According to r2SCAN+rVV10, ordered TaTe1.25S0.75 (space group Cm) has a mean atomic volume of 24.7 A^3/atom.
At the PBEsol+SOC level, CoMnSi (space group I4mm) shows a magnetic moment of 0.74 μ_B/atom.
At the rVV10 level, C8H6N2S6 (space group P21/c) (0.5 GPa) shows a mean atomic volume of 12.9 A^3/atom. Measurements on C8H6N2S6 (P21/c) at ambient pressure find a volume of 13.60 Å³/atom (150 K, diffraction).
According to PET-MAD-S 1.6 (machine-learned potential), Cu4TlRbCl4I2 (space group Pm) has a lowest optical phonon frequency at Γ (imaginary shown as negative) of 26.69 cm^-1.
According to AM05, Os6BSi2 (space group P-62m) (remark: doubtful: it includes the strain energy of another functional's geometry) has a formation energy of 0.00 eV atom⁻¹.
According to PET-OMAD-S (machine-learned potential), Cu4Pt3 (space group R3m) (-1.5% biaxial strain parallel to (10-10)) has a ΔE vs. the undeformed cell of 6.408 meV/atom and a half-trace of the in-plane stress tensor (compression negative) of -5.307 GPa.
At the PET-OMat-S (machine-learned potential) level, Fe2Co2Pd4As3P (space group Fmm2) (+3.6% shear strain between [010] and [001]) shows a ΔE vs. the undeformed cell of 1.088 meV/atom and a shear stress τ of 0.765 GPa.
According to DFT-r2SCAN, BaAg2IrF8 (space group P2/m) has a DOS within ~0.4 eV of E_F of 0.404 states/eV per atom, a near-E_F spin polarization of -52.63 % and a largest local magnetic moment (spin contribution) of 0.599 μ_B.
At the DFT-r2SCAN level, Cu12AgNiGe2 (space group Imm2) (-3.6% equibiaxial strain in (001), other strain components zero) shows an average nearest-neighbor distance of 2.453 angstrom, a shortest Cu nearest-neighbour distance of 2.425 angstrom and a largest Cu–ligand distance in the first coordination shell of 2.643 angstrom.
According to DFT-HSE06, NaGaGeSe4 (space group I-4) has a computed direct band gap of 3.123 eV and a hole effective mass m_h* harmonically averaged over directions of 0.860 mₑ.
According to DFT-PBEsol, Cd3Be3S2Se4 (space group P3m1) has a mean atomic volume of 21.2 A^3/atom.
According to DFT-r2SCAN, Al3Co2 (space group P-3m1) (-2% biaxial strain parallel to (11-20)) has a relative change in the (11-20) interplanar spacing of 1.290 %.
According to PBEsol+DMFT, Ni2Sc2Se7 (space group Fd-3m) has a largest long-lived d-shell local moment in the paramagnetic state of 0.087 μ_B, a largest equal-time local magnetic moment of any d shell of 0.939 μ_B and a quasiparticle mass renormalisation of 1.099.
According to SOGGA, Nb2Mg2O7 (space group C2/m) has a conduction-band effective mass of 1.86 mₑ.
At the OFR2 level, NiCo2ZrSi5 (space group P3m1) shows a DOS within ~0.2 eV of E_F of 0.399 states/eV per atom.
According to PET-OMat-S (machine-learned potential), Al3CuPtCo (space group Pmm2) has a formation energy of -0.17 eV atom⁻¹.
According to DFT-PBEsol, güggenite (Cu2MgO3) (+0.5% uniaxial deformation along [100]) has a mean atomic volume of 9.9 A^3/atom. Experimentally, unstrained Cu2MgO3 (Pmmn) has a volume of 9.94 Å³/atom (diffraction).
According to r2SCAN+D4, ordered Hg0.4Zn0.6Se0.8Te0.2 (space group R3m) (remark: doubtful: it includes the strain energy of another functional's geometry) has a formation energy of -0.50 eV atom⁻¹.
At the HSE06@PBE level, orthorhombic PbCsBr3 shows a computed energy band gap of 3.63 eV.
At the rev-vdW-DF2 level, ordered Sn0.5Ge0.5As2Te4 (space group C2/m) shows a mean atomic volume of 28.5 A^3/atom.
At the DFT-HSE06 level, Ni2FeS4 (space group C2/m) (remark: doubtful) shows a magnetic moment of 0.29 μ_B/atom.
At the PBEsol0 level, In4Al2P5As (space group P3m1) (on the lattice of In4Ga2P5As) shows a computed direct band gap of 2.147 eV.
According to DFT (LDA), Ag4SbBi (space group F-43m) has a DOS within ~0.2 eV of E_F of 0.343 states/eV per atom.
According to GAM, CuNb9 (space group Cmmm) has a computed energy band gap of 0.00 eV.